When Ti$_{\mathrm{Sb}}$ (site 1 of 2) in trigonal GeSb$_{4}$Te$_{7}$ (8.33% Ti doping) is calculated with rev-vdW-DF2, the unit-cell parameter a is 4.285 Å, the lattice parameter c is 23.55 Å, the doped-site bond distance d$_{avg}$, averaged over the 6 nearest neighbours is 2.858 Å and the volumetric strain based on volume per atom is -1.323 %. We ran DFT (PBE) on Si (Ia-3) and found that its unit-cell parameter a is 6.660 Å. Experiment gives it a = 6.64 Å (BC8, phase formed at high pressure). When Au substituting for Co in Fe2CoNi (P4/mmm) (25% Au) is calculated with DFT (PBEsol), the unit-cell parameter a is 3.571 Å, the lattice parameter c is 3.520 Å, the doped-site bond distance d$_{avg}$, averaged over the 12 nearest neighbours is 2.567 Å and the volumetric strain based on volume per atom is 4.410 %. We ran DFT (PBE) on O$_{\mathrm{N}}$ (site 2 of 3) in monoclinic B$_{2}$NP (Cm) (1 out of 6) and found that its unit-cell parameter a is 15.38 Å, its b-axis length is 2.971 Å, its lattice parameter c is 5.084 Å, its doped-site bond distance d$_{avg}$, averaged over the 4 nearest neighbours is 1.988 Å and its volumetric strain based on volume per atom is 3.886 %. When Ge$_{\mathrm{Sn}}$ (6-fold site) in rhombohedral Sn$_{2}$Co$_{3}$S$_{2}$ (R$\bar{3}$m) (1 out of 8) is calculated with DFT (PBE), the unit-cell parameter a is 5.385 Å, the lattice parameter c is 13.01 Å, the doped-site bond distance d$_{avg}$, averaged over the 6 nearest neighbours is 2.577 Å and the volumetric strain based on volume per atom is -1.258 %. We ran PBE+D3(BJ) on rhombohedral Bi$_{2}$MnSe$_{2}$Te$_{2}$ (R$\bar{3}$m) and found that its unit-cell parameter a is 4.146 Å, its lattice parameter c is 39.37 Å, its crystal density is 7.531 g/cm³, its mean NN distance is 2.899 Å and its mean interlayer spacing ⟨d⟩ is 13.12 Å. When tetragonal Ba$_{2}$SbVO$_{6}$ (P4/mmm) is calculated with DFT (PBE), the unit-cell parameter a is 4.082 Å and the lattice parameter c is 8.286 Å. We ran DFT (PBE) on Ti2CN (P-3m1) and found that its unit-cell parameter a is 2.991 Å, its lattice parameter c is 5.142 Å, its crystal density is 5.076 g/cm³, its mean NN distance is 2.147 Å and its min. internuclear distance is 2.142 Å. When a (100) film of MoWSi$_{4}$ (~8 Å thick ({001} of the parent tetragonal lattice)) is calculated with DFT (PBE), the unit-cell parameter a is 3.224 Å, the b-axis length is 6.447 Å, the mean NN distance is 2.548 Å and the separation of the outermost nuclei along the surface normal is 6.347 Å. When zinc-blende InP (F-43m) is calculated with DFT (PBE), the unit-cell parameter a is 5.959 Å, the crystal density is 4.577 g/cm³, the mean NN distance is 2.580 Å and the average distance d$_{avg}$ from P to the 4 nearest atoms is 2.580 Å. When it is measured, a = 5.869 Å (zincblende, table headed low temperature) and the density is 4810 kg/m³, or 4.81 g/cm³ (zincblende, 298 K). When In$_{\mathrm{Pb}}$ in tetragonal TiPbO$_{3}$ (1 out of 6) is calculated with DFT (PBEsol), the unit-cell parameter a is 3.832 Å, the lattice parameter c is 4.372 Å, the doped-site bond distance d$_{avg}$, averaged over the 8 nearest neighbours is 2.563 Å and the volumetric strain based on volume per atom is 1.066 %. When RhGe (Pnma) is calculated with DFT (PBEsol), the unit-cell parameter a is 5.662 Å, the b-axis length is 3.280 Å, the lattice parameter c is 6.431 Å, the crystal density is 9.763 g/cm³, the mean NN distance is 2.465 Å and the min. internuclear distance is 2.465 Å. As measured, it has a = 5.7, b = 3.25, c = 6.48 Å (diffraction, on the paper's own axes) and a density of 9.7 g/cm³ (orthorhombic). We ran DFT (r2SCAN) on Sb$_{\mathrm{Ge}}$ (next to 6 Pd and 3 Ti) in hexagonal PdTiGe (P$\bar{6}$2m) (1 out of 9) and found that its unit-cell parameter a is 6.619 Å, its lattice parameter c is 3.774 Å, its doped-site bond distance d$_{avg}$, averaged over the 9 nearest neighbours is 2.700 Å and its volumetric strain based on volume per atom is 2.149 %. When Nb (Im-3m) is calculated with DFT (PBE), the unit-cell parameter a is 3.310 Å, the crystal density is 8.511 g/cm³, the mean NN distance is 2.866 Å and the min. internuclear distance is 2.866 Å. Experimentally, it has a = 3.302 Å and a density of 8.57 g/cm³ (bc cubic, 293 K). We ran DFT (r2SCAN) on As$_{\mathrm{Sb}}$ in orthorhombic Al$_{2}$TiZrSb$_{2}$ (F222) (12.5% As doping) and found that its unit-cell parameter a is 5.394 Å, its b-axis length is 9.195 Å, its lattice parameter c is 9.398 Å, its doped-site bond distance d$_{avg}$, averaged over the 14 nearest neighbours is 3.118 Å and its volumetric strain based on volume per atom is -1.744 %. We ran DFT (PBE) on N$_{\mathrm{C}}$ in tetragonal Cd$_{2}$AgCCl (P4mm) (1 out of 8) and found that its unit-cell parameter a is 4.646 Å, its lattice parameter c is 4.435 Å, its doped-site bond distance d$_{avg}$, averaged over the 6 nearest neighbours is 2.315 Å and its volumetric strain based on volume per atom is 0.532 %.